Relaxed structures from a DFT study of N on O's site in SrBi2Ta2O9 (Cmc21)

They can include metastable forms and reference structures, such as a clean host or a free molecule. Learned potentials proposed many of the starting structures, and made any amorphous part.

A periodic cell (Bi16NO71Sr8Ta16, charge -1), relaxed in DD-RSH-CAM with forces of up to 0.15 eV/Å left:
112
Lattice="0 0 -11.1166 0 11.1055 -5.5583 12.5713 -2.7764 0" pbc="T T T"
O 10.479 8.374 -15.512
O 1.678 8.365 -15.446
O 6.24 8.494 -15.136
O 8.687 4.556 -14.127
O 0.004 6.704 -14.114
O 3.889 7.317 -14.142
Ta 10.505 4.187 -14.023
Ta 2.067 6.954 -14.022
Sr 0.013 9.747 -14.012
Bi 5.04 3.942 -13.417
Bi 7.546 6.727 -13.425
Bi 5.039 9.511 -13.423
O 1.67 2.743 -12.664
O 10.508 2.735 -12.733
O 2.059 5.506 -12.73
O 10.908 5.52 -12.664
O 1.672 8.292 -12.664
O 10.497 8.284 -12.728
O 6.27 2.629 -12.371
O 6.34 5.375 -12.343
O 6.227 8.14 -12.348
O 8.675 1.023 -11.369
O 8.685 6.572 -11.389
O 3.889 9.357 -11.387
O 12.564 1.628 -11.336
O 3.884 3.783 -11.349
O 12.564 7.169 -11.323
Ta 2.063 9.716 -11.253
Sr 0.001 1.379 -11.219
Ta 10.509 1.384 -11.242
Ta 2.061 4.154 -11.241
Sr 0.001 6.932 -11.236
Ta 10.509 6.93 -11.243
Bi 7.534 4.35 -10.656
Bi 7.557 -1.194 -10.623
Bi 5.043 7.133 -10.634
Bi 4.963 1.565 -10.514
O 10.884 0.042 -9.892
O 2.071 0.052 -9.947
O 1.653 2.812 -9.89
O 10.507 2.822 -9.948
O 2.052 5.592 -9.947
O 10.89 5.58 -9.885
O 1.672 8.36 -9.89
O 10.518 8.367 -9.948
O 6.261 2.956 -9.582
O 6.372 5.754 -9.595
O 6.216 8.529 -9.569
O 6.341 0.152 -9.545
O 12.519 -1.624 -8.567
O 8.681 -0.985 -8.596
O 12.569 3.933 -8.551
O 8.681 4.544 -8.573
O 3.887 7.32 -8.597
Ta 10.53 -1.378 -8.455
Ta 2.124 1.425 -8.459
Sr 12.567 1.405 -8.459
N 3.961 1.813 -8.539
Ta 10.508 4.181 -8.459
Ta 2.065 6.962 -8.465
Sr 0.003 9.734 -8.459
Bi 7.561 1.163 -7.851
Bi 4.936 3.819 -7.896
Bi 7.531 6.702 -7.848
Bi 5.043 9.537 -7.849
O 2.022 -0.047 -7.165
O 10.508 2.729 -7.172
O 2.055 5.508 -7.173
O 10.519 8.281 -7.173
O 10.894 -0.029 -7.1
O 1.635 2.744 -7.107
O 10.903 5.518 -7.104
O 1.674 8.298 -7.105
O 6.351 -0.189 -6.784
O 6.261 2.602 -6.762
O 6.212 8.139 -6.792
O 6.355 5.393 -6.73
O 8.684 1.004 -5.807
O 12.566 1.633 -5.767
O 3.862 3.74 -5.831
O 8.69 6.562 -5.803
O 3.893 9.359 -5.808
O 0.003 9.96 -5.761
Sr 0.003 1.366 -5.687
Ta 10.509 1.381 -5.679
Ta 2.047 4.152 -5.689
Sr 0.004 6.933 -5.674
Ta 10.51 6.935 -5.68
Ta 2.068 9.716 -5.68
Bi 7.551 -1.189 -5.064
Bi 5.031 1.572 -5.101
Bi 7.509 4.353 -5.132
Bi 5.057 7.117 -5.103
O 2.054 0.039 -4.386
O 10.506 2.82 -4.388
O 2.066 5.59 -4.391
O 10.904 0.033 -4.328
O 1.658 2.808 -4.327
O 10.908 5.588 -4.327
O 6.354 0.191 -4.014
O 6.197 2.965 -4.034
O 6.34 5.717 -4
O 8.691 -1.031 -3.051
O 0 1.151 -2.996
O 3.885 1.762 -3.041
Ta 10.516 -1.378 -2.904
Ta 2.06 1.404 -2.905
Sr 12.567 1.411 -2.894
Bi 7.538 1.211 -2.275
O 2.056 -0.041 -1.612
O 10.893 -0.035 -1.548
O 6.388 -0.214 -1.247
